{"formula": "Zr2SnPtS8", "sg": "C2/m", "case": "+2.4% biaxial strain in the (100) plane, other dimensions held", "xc": "DFT-r2SCAN", "calculated band gap Eg [eV]": 0.84}
{"formula": "WCSe", "case": "2D form", "xc": "DFT-PBE", "electron work function [eV]": 4.01}
{"formula": "ZrO₂", "sg": "#137", "case": "-1.5% (001) biaxial strain", "xc": "DFT-PBE", "elastic strain energy [meV/atom]": 8.893, "avg. in-plane stress (+ = tension) [GPa]": -8.255}
{"formula": "ScBiSe₂Te", "sg": "#160", "xc": "PBE+D3(BJ)", "heat of formation [eV/atom]": -0.87}
{"formula": "AlBN₂", "sg": "#115", "case": "[100]–[001] shear strain: +2.4%", "xc": "DFT-HSE06", "calculated band gap Eg [eV]": 4.39}
{"formula": "ordered PbZr₀.₅Ti₀.₅O₃", "sg": "#25", "case": "+0.5% (001) biaxial strain", "xc": "DFT-PBE", "elastic strain energy [meV/atom]": 0.257, "avg. in-plane stress (+ = tension) [GPa]": 0.607}
{"formula": "WP₂", "sg": "#12", "case": "under biaxial strain of -1.5% in the (001) plane, other dimensions fixed", "xc": "DFT-PBE", "⟨dNN⟩ [angstrom]": 2.373, "shortest P–X distance (X in the first shell) [angstrom]": 2.172, "maximum first-shell bond length around phosphorus [angstrom]": 2.763}
{"formula": "SiO₂", "sg": "#141", "xc": "DFT-PBE", "heat of formation [eV/atom]": -2.57, "measured": "SiO2 (alpha, P3121): formation enthalpy -3.1471 eV/atom (298 K)"}
{"formula": "KLaNb₂O₆", "sg": "#123", "xc": "DFT-PBE", "density of states within about 0.2 eV of the Fermi energy [states/eV per atom]": 0.297, "VRH shear modulus G [GPa]": 83.93, "Young's modulus (Voigt–Reuss–Hill average) [GPa]": 217.5, "elastic stiffness constant C11 [GPa]": 333.6, "elastic stiffness constant C12 [GPa]": 86.04, "elastic stiffness constant C13 [GPa]": 96.38}
{"formula": "B1 AlN", "case": "under biaxial strain of -4.5% in the (110) plane, other dimensions fixed", "xc": "DFT-r2SCAN", "min. optical phonon freq. at Γ (imag. as negative) [1/cm]": 532.5}
{"formula": "Al2PAs", "sg": "Cm", "xc": "DFT-PBE", "polycrystalline longitudinal elastic wave velocity vl [km/s]": 6.647, "vt (polycrystal) [km/s]": 3.801, "elastic Debye temperature θD [K]": 447.8}
{"formula": "SnPtSe₄", "case": "2D form, ε_biax = -1.2% in plane", "xc": "DFT-PBEsol", "electron affinity (EA) [eV]": 4.64}
{"formula": "CoRu₃Si₈", "sg": "#221", "xc": "SevenNet-l3i5 (machine-learned potential)", "remark": "without LO-TO splitting", "highest-frequency Γ mode without LO–TO splitting [1/cm]": 368}
{"formula": "rock-salt ZrN", "sg": "#225", "xc": "BLYP", "elastic stiffness constant C44 [GPa]": 115.3, "Poisson's ratio (Hill)": 0.249, "polycrystalline longitudinal elastic wave velocity vl [km/s]": 7.776, "vt (polycrystal) [km/s]": 4.497, "elastic Debye temperature θD [K]": 638.4, "measured": "C44 138 GPa (rock salt), Poisson's ratio 0.25, Debye temperature 515 K (calorimetric)"}
{"formula": "EuGeSb₂", "sg": "#156", "xc": "SevenNet-l3i5 (machine-learned potential)", "remark": "doubtful: it relaxed to a cell whose proportions differ from the given one's by over 8%", "VRH shear modulus G [GPa]": 4.45, "Young's modulus (Voigt–Reuss–Hill average) [GPa]": 12.47, "elastic stiffness constant C11 [GPa]": 23.22, "elastic stiffness constant C12 [GPa]": 13.40, "elastic stiffness constant C13 [GPa]": 23.45, "elastic stiffness constant C33 [GPa]": 59.37}
{"formula": "Ga4AlIn3As8", "sg": "R3m", "xc": "DFT (LDA)", "min. optical phonon freq. at Γ (imag. as negative) [1/cm]": 39.58}
{"formula": "HfNbO₄", "sg": "#115", "case": "uniaxially strained by -1% along [001]", "xc": "DFT-PBEsol", "density of states within about 0.2 eV of the Fermi energy [states/eV per atom]": 0.648, "elastic strain energy [meV/atom]": 1.306, "applied uniaxial stress (σ > 0 for tension) [GPa]": -3.472}
{"formula": "galena (PbS)", "sg": "Fm-3m", "case": "+2.4% shear strain between [001] and [110]", "xc": "PET-MAD-S 1.6 (machine-learned potential)", "remark": "without LO-TO splitting", "highest-frequency Γ mode without LO–TO splitting [1/cm]": 78, "measured": "unstrained PbS (Fm-3m): highest zone-centre phonon 65 cm⁻¹ (at 300 K)"}
{"formula": "ordered Sn₀.₂₅Si₀.₂₅Ge₀.₅O₂", "sg": "#10", "case": "[001]–[010] shear strain: +3.38%", "xc": "DFT-PBE", "hole effective mass (harmonic mean over directions) [m0]": 1.483, "elastic strain energy [meV/atom]": 4.469, "τ [GPa]": 4.241}
{"formula": "ordered W₀.₅Mo₀.₅Te₂", "sg": "#164", "case": "-1.6% (0001) biaxial strain", "xc": "rev-vdW-DF2", "(0001) out-of-plane strain [%]": 0.822}
{"formula": "Li₃ZnSn", "sg": "#160", "case": "uniaxially strained by +1.2% along [0001]", "xc": "DFT-PBE", "average transverse strain [%]": -0.063}
{"formula": "ordered Ga₀.₅Al₀.₅P", "sg": "#31", "case": "-1.5% (001) biaxial strain", "xc": "GFN1-xTB (tight binding)", "elastic strain energy [meV/atom]": 3.319, "avg. in-plane stress (+ = tension) [GPa]": -1.653}
{"formula": "Ni₃Cu₃Al₂", "sg": "#166", "xc": "DFT-PBE", "ρ [g/cm³]": 7.301, "⟨dNN⟩ [angstrom]": 2.450, "a [angstrom]": 4.067, "c-axis lattice parameter [angstrom]": 20.04, "average distance from the Al site to its 14 nearest neighbors [angstrom]": 2.663}
{"formula": "SnO₂", "sg": "#141", "case": "at the lattice parameters of TiO₂", "xc": "PET-OMAD-S (machine-learned potential)", "remark": "without LO-TO splitting", "highest-frequency Γ mode without LO–TO splitting [1/cm]": 998, "measured": "unstrained SnO2 (rutile, P42/mnm): highest zone-centre phonon 777 cm⁻¹ (single crystal, B2g mode)"}